As measured, TlHg3As2Cl3 (Pbcm) has a volume of 26.42 Å³/atom (diffraction).
Task: estimate the r²SCAN+rVV10 result for TlHg₃As₂Cl₃ (space group Pbcm, #57).
Answer: cell volume per atom 26.2 Å³/atom